Simulation summary

TM predicts that Li2GaAlO4 [I-4] has an electron effective mass of 0.43 m_e. SevenNet-l3i5 (machine-learned potential) predicts that Y$_{3}$Cu$_{2}$Al [P4/mmm, tetragonal] (remark: without LO-TO splitting) has a highest zone-center phonon of 249 cm-1. PBEsol+DMFT predicts that TaMoCN [Imm2, orthorhombic] has a calculated band gap of 0.0 eV. PBEsol predicts that YSH [P-6m2, hexagonal] has a volume of 15 Å³/atom. r2SCAN gives Ag2Zn2AlGaTe6 [P1] a formation energy of -0.4 eV/atom. HISS gives stannite Cu2ZnGeS4 [I-42m] a volume of 19 Å³/atom. r2SCAN+D3(BJ) predicts that K$_{4}$SeS$_{3}$ [P3m1, trigonal] has a mean electronic relative permittivity of 3.332 and a long-wavelength refractive index (mean over directions) of 1.825. r2SCAN predicts that ZnHfN2 [P3m1] (+4.5% uniaxial strain along [0001]) has an energy relative to the unstrained cell of 26.02 meV/atom and a uniaxial stress, positive in tension of 15.32 GPa. SevenNet-0 (machine-learned potential) predicts that MgIn2GeN4 [Pm] has a lowest optical phonon at the zone centre (negative if imaginary) of 84.11 cm⁻¹. r2SCAN predicts that Sr$_{2}$Bi$_{2}$Se$_{7}$ [Imma, orthorhombic] has a calculated band gap of 0.0 eV. r2SCAN gives Ga$_{3}$NPSb [P3m1, trigonal] a lowest optical phonon at the zone centre (negative if imaginary) of 49.82 cm⁻¹. PBEsol predicts that dinickel boride (Ni$_{2}$B) [I4/mcm, tetragonal] (+2% biaxial strain parallel to (001), zero out-of-plane strain) has a density of states within about 0.2 eV of the Fermi level of 0.661 states/eV per atom, an energy relative to the unstrained cell of 13.74 meV/atom and a mean in-plane stress, positive in tension of 12.20 GPa. PBEsol predicts that AgCuZnPbSe$_{4}$ [I-4, tetragonal] has a lowest optical phonon at the zone centre (negative if imaginary) of 42.24 cm⁻¹. r2SCAN gives BiGaO$_{3}$ [R3c, rhombohedral] a lattice constant a of 5.528 Å, a lattice constant c of 13.74 Å, a density of 8.949 g/cm³ and a mean distance to the nearest neighbour of 1.998 Å. PBEsol gives NaLiAg$_{2}$HfS$_{4}$ [P-42m, tetragonal] (remark: without LO-TO splitting) a highest zone-center phonon of 428 cm-1. HSE06 predicts that gallium aluminum indium antimonide (GaAlIn2Sb4) [Cm] has a calculated smallest direct gap of 0.657 eV and a hole mass (harmonic mean over directions) of 0.096 m_e. r2SCAN predicts that copper aluminum diselenide (CuAlSe$_{2}$) [P3m1, trigonal] has a volume of 22 Å³/atom. When CuAlSe2 (I-42d) is measured, the volume is 21.54 Å³/atom (diffraction). LDA gives MnPd$_{2}$Ga [Fm-3m, cubic] a formation energy of -0.3 eV/atom. When it is measured, the formation enthalpy is -218 kJ/mol (L21). TM predicts that In$_{2}$Al$_{2}$N$_{3}$Sb [Pmm2, orthorhombic] has a density of states within about 0.2 eV of the Fermi level of 0.196 states/eV per atom. PBEsol predicts that CaPbN$_{2}$ [I-42d, tetragonal] has an electron effective mass of 0.21 m_e. PBEsol gives Ta$_{2}$WN$_{3}$ [Cm, monoclinic] a density of states within about 0.2 eV of the Fermi level of 0.331 states/eV per atom, a shear modulus (Hill average) of 227.9 GPa, a Young's modulus (Hill average) of 568.9 GPa, a Drude plasma energy (mean over directions) of 4.414 eV, a resistivity times mean free path, ρλ (mean over directions) of 12.70 10⁻¹⁶ Ω m² and a Poisson's ratio (Hill average) of 0.248. HSE06 gives BeCdSeTe [Pmm2, orthorhombic] (uniaxially strained by +1% along [001]) a calculated smallest direct gap of 1.801 eV. PBEsol on HSE06 bands+SOC predicts that InGa$_{2}$AlP$_{4}$ [P-4m2, tetragonal] (remark: doubtful) has a hole mobility at 300 K (mean over directions) of 192.8 cm²/(V s), a hole mobility at 300 K (in the basal plane) of 204.6 cm²/(V s), a hole mobility at 300 K (along c) of 169.2 cm²/(V s), a hole mobility at 300 K (in the strained plane, on average) of 204.6 cm²/(V s) and a hole mobility at 300 K (normal to the strained plane) of 169.2 cm²/(V s). HSE06 gives LaNi$_{2}$Ga$_{2}$ [I4/mmm, tetragonal] a density of states within about 0.2 eV of the Fermi level of 0.685 states/eV per atom. r2SCAN gives Y$_{3}$ZnAl$_{2}$ [P4/mmm, tetragonal] a density of states within about 0.2 eV of the Fermi level of 0.450 states/eV per atom, a Drude plasma energy (mean over directions) of 3.329 eV, a Drude plasma energy (in the basal plane) of 3.534 eV, a Drude plasma energy (along c) of 2.874 eV, a resistivity times mean free path, ρλ (mean over directions) of 22.99 10⁻¹⁶ Ω m² and a resistivity times mean free path, ρλ (in the basal plane) of 20.28 10⁻¹⁶ Ω m². HISS predicts that CuRhS2 [R-3m] has a calculated band gap of 2.2 eV. r2SCAN+rVV10 gives GeBi$_{2}$Te$_{4}$ [R-3m, rhombohedral] (uniaxially strained by -1% along [0001]) a mean transverse strain of 0.214 %. HSE06 predicts that CsAg$_{2}$YCl$_{6}$ [R-3, rhombohedral] has a bulk modulus of 14 GPa. SevenNet-0 (machine-learned potential) predicts that Ba$_{2}$V$_{3}$O$_{9}$ [P2$_{1}$, monoclinic] (+1% equibiaxial strain in (001)) has a lowest optical phonon at the zone centre (negative if imaginary) of 46.16 cm⁻¹. HISS gives MgTi$_{2}$Pd$_{3}$ [P4/mmm, tetragonal] (constrained to the MgSc$_{2}$Pd$_{3}$ lattice) (remark: doubtful: the cell isn't fully relaxed) a calculated band gap of 0.0 eV. PBEsol gives La$_{2}$AuCuGe$_{2}$ [P-6m2, hexagonal] (remark: doubtful: two programs disagree under PBEsol) a Drude plasma energy (along c) of 0.770 eV. r2SCAN+D3(BJ)-ATM gives vanadium disulfide (VS$_{2}$) [P6$_{3}$mc, hexagonal] (remark: not the ground state; doubtful) a volume of 17 Å³/atom.